Calculated properties

Al4O11Y4 (Pm, no. 6) was studied in r²SCAN, where its electrons per atom (filled shells, Y 4d) equals 1.3, its band centre from the valence band top (filled shells, Y 4d) equals -5.55 eV, its electrons per atom (filled shells, Al 3p) equals 0.8, its band centre from the valence band top (filled shells, Al 3p) equals -6.21 eV, its electrons per atom (filled shells, O 2p) equals 5.1 and its band centre from the valence band top (filled shells, O 2p) equals -5.54 eV.
Within r²SCAN, NbSiTc (P-62m, no. 189) is found to have a formation energy of -0.68 eV per atom.
CsAgMnBr4 (P21/m) was studied in r2SCAN+U+rVV10, where its electron density of states mass equals 0.38 m_e, its effective density of conduction states at 300 K equals 5.9e+18 per cm³, its distance to the next conduction band of its spin equals 0.42 eV, its hole mass equals 1.7 m_e, its hole density of states mass equals 6.0 m_e and its effective density of valence states at 300 K equals 3.7e+20 per cm³.
Ag2Au3Zn2 (Immm, no. 71) was studied in r²SCAN, where its states at the Fermi level per eV per atom of its element (Ag 4d) equals 0.043, its states at the Fermi level per eV per atom of its element (Au 5d) equals 0.071 and its states at the Fermi level per eV per atom of its element (Zn 3d) equals 0.004.
Sc3AlN2 (P63/mmc) was studied in r²SCAN, where its width of hyperbolic range equals 0.28 eV and its mean interband ε2 from 800 to 2500 nm equals 16.
Within r²SCAN, AgCs2F12Ga3 (R-3m, no. 166) is found to have an energy above hull of 0.0 meV/atom, a cohesive energy of 4.11 eV/atom and a density of 4.71 g/cm³.
Co4PdRh (F-43m, no. 216) was studied in r²SCAN, where its elastic constant (C11) equals 304 GPa, its elastic constant (C12) equals 161 GPa and its elastic constant (C44) equals 90.7 GPa.
La4NiTe3 (Cmmm, no. 65) was studied in r2SCAN+rVV10, where its mean Bader basin volume (La) equals 24.8 Å³, its mean Bader basin volume (Ni) equals 31.6 Å³ and its mean Bader basin volume (Te) equals 41.8 Å³.
Within HSE, F2Mn3O4 (C2/m, no. 12) is found to have a sizes of the largest moments within atomic spheres (Mn) of 3.37 μB.
Ga3RhRu2Zr3 (P-62m, no. 189) was studied in r²SCAN, where its nearest neighbours (Rh–Ga) equals 2.56 Å, its nearest neighbours (Ru–Ga) equals 2.68 Å and its nearest neighbours (Zr–Ru) equals 2.77 Å.
B2Ru5SiY2 (P4/mbm, no. 127) was studied in r²SCAN, where its volume equals 13.7 Å³ per atom.
Mg3MnN3 (P63/mmc, no. 194) was studied in r²SCAN, where its largest spin moment within a sphere equals 1.59 μB.
CuRh5W4 (Pmmm, no. 47) was studied in r²SCAN, where its electrons per atom (filled shells, W 5d) equals 4.8, its band centre from the Fermi level (filled shells, W 5d) equals -3.08 eV, its electrons per atom (filled shells, Rh 4d) equals 8.2, its band centre from the Fermi level (filled shells, Rh 4d) equals -3.24 eV, its electrons per atom (filled shells, Cu 3d) equals 9.7 and its band centre from the Fermi level (filled shells, Cu 3d) equals -2.86 eV.
Within r²SCAN, Ge2Ni4Si2Zr3 (Immm, no. 71) is found to have a field gradient Vzz (Ni) of 1.56 ×10²¹ V/m², a field gradient's asymmetry (Ni) of 0.36, a quadrupole coupling size (Ni) of 6.12 MHz, a highest NQR line (Ni) of 3.13 MHz, a field gradient Vzz (Ge) of 7.59 ×10²¹ V/m² and a field gradient's asymmetry (Ge) of 0.14.
Fe8Nb3Pt (P3m1, no. 156) was studied in r²SCAN, where its shear modulus equals 82.5 GPa, its Young's modulus equals 213 GPa, its Poisson ratio equals 0.29, its density equals 9.50 g/cm³, its hydrostatic bulk modulus equals 169 GPa and its universal anisotropy index equals 0.15.
Within r2SCAN + SOC, Li2O2 (P-62m, no. 189) is found to have a r2SCAN gap with the coupling of 2.60 eV. Experimentally, Li2O2 (P63/mmc) has an optical gap of 3.0 eV (powder, 295 K, UV/Vis diffuse reflectance).